Task: estimate the r²SCAN result for barium tellurite in R3m.
Answer: calculated least direct gap 2.04 eV
In the lab, BaTeO3 (P21/m) shows a smallest direct gap of 3.8 eV (powder, diffuse reflectance).

Task: estimate the rev-vdW-DF2 result for Bi4PbTe7 in P-3m1.
Answer: formation energy -0.25 eV/atom
In experiments on it, the formation enthalpy is -0.193 eV/atom.

Q: What does GGA-PBEsol give for NaSrBr3 in P63mc?
A: The density is 3.36 g/cm³.

Task: estimate the r²SCAN+rVV10 result for copper niobium selenide in I-42m (remark: without LO-TO splitting).
Answer: highest zone-center phonon frequency 293 cm-1

Task: estimate the anisotropic Eliashberg theory in PBEsol result for BSbSc3 in Pm-3m.
Answer: superconducting temperature by anisotropic Eliashberg theory 0.0 K

Task: estimate the time-dependent r²SCAN result for cubic potassium magnesium trichloride.
Answer: main peak of electron energy loss by TDDFT 22.6 eV

Task: estimate the HSE result for copper tungsten selenide in I-42m.
Answer: calculated least direct gap 2.12 eV

Q: What does r²SCAN+rVV10 give for SnS2 in Fd-3m?
A: The volume is 23.2 Å³/atom.

Q: What does r²SCAN give for Ag2As2Sr in I4/mmm?
A: The net magnetic moment is 0.00 μB/atom.

Q: What does r²SCAN with spin-orbit coupling give for ISb3Zn2 in C2/c?
A: The spin splitting at the valence edge in r2SCAN is 0.000 meV, the Rashba coefficient of the valence edge in r2SCAN is 0.00 eV Å, the spin splitting at the conduction edge in r2SCAN is 0.000 meV, the Rashba coefficient of the conduction edge in r2SCAN is 0.00 eV Å and the valley splitting of the valence edge in r2SCAN is 0.000 meV.

Q: What does HSE give for cubic plumbous fluoride?
A: The electronic permittivity is 3.02, the lowest optical vibration is 88 cm⁻¹ and the top vibration frequency is 324 cm⁻¹.
Experimentally, PbF2 (Fm-3m) has an electronic permittivity of 2.9 (fluorite, approximate value).

Q: What does r²SCAN+rVV10 give for CCa2I2N2 in C2/m?
A: The lowest optical vibration at Γ is 53 cm⁻¹ and the highest vibration at Γ, with the longitudinal shift is 2105 cm⁻¹.

Task: estimate the HSE result for Li2O2Pb in Fdd2.
Answer: calculated band gap 3.14 eV

Q: What does r²SCAN give for BiFO3Te in P21?
A: The electronic permittivity is 4.51.

Task: estimate the GGA-PBEsol result for SrCuH3 in Pm-3m.
Answer: phonon-limited resistivity at 300 K 47.8 μΩ cm

Q: What does GGA-PBEsol give for CaGeN2 in Pna21?
A: The calculated band gap is 2.96 eV.

Task: estimate the r²SCAN result for CsF4Lu in Cmcm.
Answer: electronic permittivity 2.10

Q: What does r²SCAN give for AuCuMn3 in P4/nmm?
A: The formation energy is -0.21 eV/atom.

Q: What does r²SCAN give for GeNiPt2 in Fmmm?
A: The volume is 13.9 Å³/atom.

Task: estimate the r²SCAN result for Mg3O4Zn in I4/mmm (temperature: 300, carriers: holes, doping: 19).
Answer: mobility of holes at 300 K by AMSET along the second-best axis 74 cm²/(V s), share of polar phonons in the pure crystal's scattering of holes at 300 K 96 %, mobility with 10¹⁹ holes per cm³ at 300 K by AMSET 38 cm²/(V s), conductivity with 10¹⁹ holes per cm³ at 300 K by AMSET 61 S/cm, peak figure of merit with holes at 300 K for an assumed lattice 0.44 and holes' deformation potential 2.6 eV

Task: estimate the Boltzmann equation in r²SCAN, with Rb's mass set to 23 result for RbS2Sc in R-3m (temperature: 300, mass of: Rb, mass: 23.0).
Answer: mean lattice thermal conductivity at 300 K by the Boltzmann equation in r2SCAN, with one element's mass changed 6.57 W/(m K), lattice thermal conductivity in its best direction at 300 K by the Boltzmann equation in r2SCAN, with one element's mass changed 7.65 W/(m K), lattice thermal conductivity in its worst direction at 300 K by the Boltzmann equation in r2SCAN, with one element's mass changed 4.42 W/(m K), ratio of the best direction's lattice thermal conductivity to the worst's at 300 K by the Boltzmann equation in r2SCAN, with one element's mass changed 1.73, mean lattice thermal conductivity with one isotope of each element at 300 K by the Boltzmann equation in r2SCAN, with one element's mass changed 6.63 W/(m K) and mean width of the phonons, as a share of their frequency, at 300 K by the Boltzmann equation in r2SCAN, with one element's mass changed 1.3 %

Task: estimate the rev-vdW-DF2 result for GeCl2 in P4122.
Answer: calculated band gap 1.95 eV

Q: What does GGA-PBEsol give for ThPb3 in Pm-3m?
A: The logarithmic mean energy of the phonons that couple is 7.0 meV, the London penetration depth without defects is 39 nm, the coherence length without defects is 259 nm, the spread of the superconducting gap over the Fermi surface is 22 % and the product of λ and the phonons' mean square energy is 48 meV².

Q: What does r²SCAN give for BaInP2Zn in R-3m?
A: The hole mass in the heaviest direction is 0.561 mₑ, the holes' distance to the next band at their edge is 0.44 eV and the mean mass of the heavier carrier is 0.27 mₑ.